Calculated properties

Measurements on unstrained AuSn4 (Aea2) find a volume of 24.84 Å³/atom (diffraction). Within r2SCAN, η-AuSn4 (space group Ccce) (+1.6% uniaxial strain along [001]) is found to have a volume of 25.7 Å³ per atom.
the cesium sodium aluminum fluoride Cs2NaAlF6 (space group Fm-3m) was studied in PBEsol, where its lowest optical phonon at the zone centre (negative if imaginary) equals 83.42 cm⁻¹.
Within MS0, MoTiSe2Te2 (space group P2/m) (on the lattice of HfTiSe2Te2) is found to have a calculated band gap of 0.00 eV.
the scandium germanide Sc3Ge (space group Pm-3m) was studied in PBEsol, where its density of states within about 0.2 eV of the Fermi level equals 1.693 states/eV per atom, its mean Fermi velocity equals 2.077 10⁵ m/s, its Drude plasma energy (mean over directions) equals 3.897 eV and its resistivity times mean free path, ρλ (mean over directions) equals 9.124 10⁻¹⁶ Ω m².
Al3AsSb2 (space group Imm2) was studied in r2SCAN (remark: without LO-TO splitting), where its highest zone-center phonon frequency equals 345 cm⁻¹.
Y2B2O4SeS (space group Cm) was studied in LMBJ, where its mean electron effective mass equals 2.36 electron masses.
Within r2SCAN, the yttrium lutetium vanadium oxide YLuV2O8 (space group I-4) is found to have a hole mass (harmonic mean over directions) of 2.174 m_e, a shear modulus (Hill average) of 65.99 GPa, a Young's modulus (Hill average) of 174.1 GPa, an elastic constant C11 of 269.0 GPa and an elastic constant C12 of 131.0 GPa.
the lithium aluminum iridium oxide Li2AlIrO4 (space group P2/m) (+1% biaxial strain in the (100) plane) was studied in r2SCAN, where its longest distance from O to its first shell of neighbours equals 2.310 Å and its strain normal to the (100) plane equals -0.538 %.
Within MACE-MPA-0 (machine-learned potential), Ca2Pd3Cu intermetallic (space group R-3m) (remark: without LO-TO splitting) is found to have a highest zone-center phonon frequency of 224 cm⁻¹.
SrMgS2O8 (space group R-3) (+3% biaxial strain in the (0001) plane, other dimensions held) was studied in HSE06 (remark: without LO-TO splitting), where its highest zone-center phonon frequency equals 1191 cm⁻¹.
W2TaAl3 intermetallic (space group Cmmm) was studied in PBEsol, where its formation energy equals -0.07 eV per atom.
Within r²SCAN+D3(BJ), Ag5Sn intermetallic (space group R32) is found to have a volume of 17.8 Å³ per atom.
Within LDA, Mg3In2O6 (space group R3m) is found to have a calculated band gap of 1.30 eV.
Ga3BN2P2 (space group P-4m2) (on the lattice of Al3BN2P2) was studied in LAK, where its calculated smallest direct gap equals 0.987 eV.
Within PBEsol, ScZrRuFe intermetallic (space group F-43m) (-2.25% biaxial strain in the (001) plane) is found to have a density of states within about 0.2 eV of the Fermi level of 0.688 states/eV per atom, a mean Fermi velocity of 4.219 10⁵ m/s, an energy relative to the unstrained cell of 17.43 meV/atom and a mean in-plane stress, positive in tension of -8.176 GPa.
TaNb2 intermetallic (space group Fd-3m) was studied in HSE06, where its density of states within about 0.4 eV of the Fermi level equals 0.710 states/eV per atom, its shear modulus (Hill average) equals 58.15 GPa, its Young's modulus (Hill average) equals 158.9 GPa, its elastic constant C11 equals 295.2 GPa, its elastic constant C12 equals 148.6 GPa and its elastic constant C44 equals 49.78 GPa.